DFT results

At the GGA-PBE level, the (11-20) surface of ScZnInO4 in R3m (3.4 Å film) shows a calculated band gap of 2.30 eV.
According to GGA-PBE, the (010) surface of CuSe2 in Pnnm (18.7 Å film) has a calculated band gap of 0.00 eV. When bulk CuSe2 (phase not stated) is measured, the band gap is 0 eV (a metal, no gap).
According to GGA-PBEsol, the (100) surface of ordered Ga0.4Al0.6P0.4As0.6 in Imm2 (6.0 Å film) has a calculated band gap of 0.30 eV.
At the GW (G0W0 from PBE) level, ordered RbMg0.5Zn0.5H3 in Fm-3m shows a calculated band gap of 1.84 eV.
At the vdW-DF level, wurtzite CuCl in P63mc shows a calculated band gap of 0.95 eV. As measured, CuCl (F-43m) has a band gap of 3.4 eV.
According to GGA-PBEsol, TiO2 in Pnma has a calculated band gap of 3.13 eV. Measurements on TiO2 (anatase, I41/amd) find a band gap of 3.21 eV.
At the HSEsol level, the (10-10) surface of hexagonal diamond Si in P63/mmc (10.0 Å film, hydrogen-capped) shows a calculated band gap of 1.44 eV. As measured, bulk Si (4-layer polytype, P63/mmc) has a band gap of 1.2 eV (optical transmission).
At the GLLB-SC level, LiBSe2 in P3m1 shows a calculated band gap of 0.60 eV.
At the PBE+D4 level, the (001) surface of orthorhombic InS (3.9 Å film) shows a calculated band gap of 1.47 eV. Measurements on bulk InS (Pnnm) find a band gap of 1.9 eV (single crystal, 300 K, optical measurements).
At the PBE0@PBE level, the (100) surface of Ba2SnPbO6 in I4/m (11.8 Å film) (remark: doubtful: differences from other cells or methods may come from unequal k-meshes, smearings or other settings) shows a calculated band gap of 2.14 eV.
According to LDA (VWN), a free-standing 2D crystal of Janus PtSSe in P3m1 (2 layers) has a calculated band gap of 0.30 eV.
At the HSE06@PBE level, the (110) surface of rutile ZnF2 in P42/mnm (10.0 Å film) shows a calculated band gap of 5.51 eV. Experiment gives bulk ZnF2 (P42/mnm) a band gap of 7.0 eV.